Simulation summary

r²SCAN run on orthorhombic Sc₂NiAs (Amm2), -2% biaxial strain in the (001) plane (remark: without LO-TO splitting) finished: maximum zone-center phonon frequency (no LO-TO splitting) = 278 cm-1
rev-vdW-DF2 run on hexagonal Pt₂B (P6₃/mmc), +3.38% shear strain between [0001] and [11-20] (remark: without LO-TO splitting) finished: maximum zone-center phonon frequency (no LO-TO splitting) = 529 cm-1
PET-OMAD-S+D3(BJ) (machine-learned potential) run on Ga2Al2As3Sb (C2), -2% biaxial strain in the (001) plane (remark: without LO-TO splitting) finished: maximum zone-center phonon frequency (no LO-TO splitting) = 373 cm-1
GGA-PBEsol run on rhombohedral NaBi₂TaO₆ (R3), +3% biaxial strain in the (10-10) plane, other dimensions held (remark: without LO-TO splitting) finished: maximum zone-center phonon frequency (no LO-TO splitting) = 696 cm-1
r2SCAN+D3(BJ) run on baddeleyite-type NbNO (remark: without LO-TO splitting) finished: maximum zone-center phonon frequency (no LO-TO splitting) = 817 cm-1
HSE12 run on KNa2As (Fm-3m) (remark: without LO-TO splitting) finished: maximum zone-center phonon frequency (no LO-TO splitting) = 167 cm-1
PET-OMAD-S (machine-learned potential) run on Hf3Al2B4 (R32), +0.8% uniaxial strain along [1-100] (remark: without LO-TO splitting) finished: maximum zone-center phonon frequency (no LO-TO splitting) = 733 cm-1
r²SCAN run on Ni9CdIn2 (P-3m1), on the lattice of Pt9CdIn2 (remark: without LO-TO splitting) finished: maximum zone-center phonon frequency (no LO-TO splitting) = 139 cm-1
rVV10 run on trigonal Ti₂PtS₄Se₂ (P3m1) (remark: without LO-TO splitting) finished: maximum zone-center phonon frequency (no LO-TO splitting) = 339 cm-1
SevenNet-0 (machine-learned potential) run on monoclinic Mg₂La₂Ag₃AuIn₂ (C2) (remark: without LO-TO splitting) finished: maximum zone-center phonon frequency (no LO-TO splitting) = 205 cm-1
r²SCAN run on L12 Fe₃Ga, +1.5% shear strain between [001] and [110] (remark: without LO-TO splitting) finished: maximum zone-center phonon frequency (no LO-TO splitting) = 309 cm-1
GGA-PBEsol run on trigonal VHfMoC₃ (P3̄m1) (remark: without LO-TO splitting) finished: maximum zone-center phonon frequency (no LO-TO splitting) = 709 cm-1
GGA-PBEsol run on monoclinic Rb₂BiSbO₄ (C2), +1.5% uniaxial strain along [100] (remark: without LO-TO splitting) finished: maximum zone-center phonon frequency (no LO-TO splitting) = 584 cm-1
HSE06+D3 run on hexagonal AlS (aluminium monosulfide) (P6₃/mmc) (remark: without LO-TO splitting) finished: maximum zone-center phonon frequency (no LO-TO splitting) = 510 cm-1
r2SCAN+D3(BJ)-ATM run on anatase TiO2 (I41/amd), +1.5% shear strain between [001] and [100] (remark: without LO-TO splitting) finished: maximum zone-center phonon frequency (no LO-TO splitting) = 636 cm-1; vs observed: unstrained TiO2 (anatase, I41/amd): highest zone-centre phonon 639 cm⁻¹ (powder, Raman)
GGA-PBEsol run on trigonal InGa₄AlAs₆ (P3m1) (remark: without LO-TO splitting) finished: maximum zone-center phonon frequency (no LO-TO splitting) = 362 cm-1
GFN1-xTB (tight binding) run on tetragonal Ga₅P₄As (I4̄m2) (remark: without LO-TO splitting) finished: maximum zone-center phonon frequency (no LO-TO splitting) = 341 cm-1
GGA-PBEsol run on orthorhombic Pd₃Sn (Pmmn), on the lattice of Cu3Sn (remark: without LO-TO splitting) finished: maximum zone-center phonon frequency (no LO-TO splitting) = 304 cm-1
HSE run on monoclinic Ag₂CdSiSe₃Te (Cm), -3% biaxial strain in the (100) plane (remark: without LO-TO splitting) finished: maximum zone-center phonon frequency (no LO-TO splitting) = 427 cm-1
HSE run on hexagonal Ni₂Ge (dinickel germanide) (P6₃/mmc), -1% biaxial strain in the (11-20) plane (remark: without LO-TO splitting) finished: maximum zone-center phonon frequency (no LO-TO splitting) = 301 cm-1
r²SCAN run on LiO (P42/mnm), at 12 GPa (remark: without LO-TO splitting) finished: maximum zone-center phonon frequency (no LO-TO splitting) = 891 cm-1; vs observed: LiO (P63/mmc) at ambient pressure: highest zone-centre phonon 790 cm⁻¹ (powder, Raman)
HSE run on tetragonal B₂NP (P4̄m2), at 4 GPa (remark: without LO-TO splitting) finished: maximum zone-center phonon frequency (no LO-TO splitting) = 969 cm-1
PET-OMat-S (machine-learned potential) run on Ti2MoAl (P4/mmm) (remark: without LO-TO splitting) finished: maximum zone-center phonon frequency (no LO-TO splitting) = 302 cm-1
AM05 run on B1 zirconium(III) nitride, -0.8% biaxial strain in the (111) plane (remark: without LO-TO splitting) finished: maximum zone-center phonon frequency (no LO-TO splitting) = 509 cm-1
MACE-MPA-0 (machine-learned potential) run on cubic perovskite BaCrO3 (Pm-3m) (remark: not the ground state; without LO-TO splitting) finished: maximum zone-center phonon frequency (no LO-TO splitting) = 361 cm-1
GGA-PBEsol run on Zr2TaNbGe2 (P-4m2) (remark: without LO-TO splitting) finished: maximum zone-center phonon frequency (no LO-TO splitting) = 269 cm-1
r²SCAN run on tetragonal Co₂GaAl (P4/mmm) (remark: without LO-TO splitting) finished: maximum zone-center phonon frequency (no LO-TO splitting) = 378 cm-1
GGA-PBEsol run on monoclinic Al₄NP₂As (Pm) (remark: without LO-TO splitting) finished: maximum zone-center phonon frequency (no LO-TO splitting) = 617 cm-1
r²SCAN run on Zn6TiO8 (Fm-3m), +1.5% uniaxial strain along [111] (remark: without LO-TO splitting) finished: maximum zone-center phonon frequency (no LO-TO splitting) = 630 cm-1
MACE-MPA-0 (machine-learned potential) run on MgCoO2 (P4/mmm) (remark: not the ground state; without LO-TO splitting) finished: maximum zone-center phonon frequency (no LO-TO splitting) = 363 cm-1
GAM run on A-type Y2O3 (P-3m1) (remark: without LO-TO splitting) finished: maximum zone-center phonon frequency (no LO-TO splitting) = 465 cm-1; vs observed: Y2O3 (Ia-3): highest zone-centre phonon 592 cm⁻¹ (powder, Raman)
SevenNet-l3i5+D3(BJ) (machine-learned potential) run on triclinic SeICl (P1) (remark: without LO-TO splitting) finished: maximum zone-center phonon frequency (no LO-TO splitting) = 332 cm-1